Q: What does DFT (PBE) give for F4KY (R-3m)?
A: The volume is 16 Å³/atom.
As measured, F4KY (P32) has a volume of 15.83 Å³/atom (293 K, diffraction).

Q: What does DFT (PBE) give for MgSe2Zn (R3m)?
A: The volume is 25 Å³/atom.

Q: What does DFT (PBEsol) give for K2MgO2 (Immm)?
A: The volume is 18 Å³/atom.

Task: estimate the DFT (PBEsol) result for 2H-SiC (P63mc) (-2% biaxial strain in the (11-20) plane).
Answer: volume 10 Å³/atom
In the lab, unstrained SiC (P63mc) shows a volume of 10.34 Å³/atom (diffraction).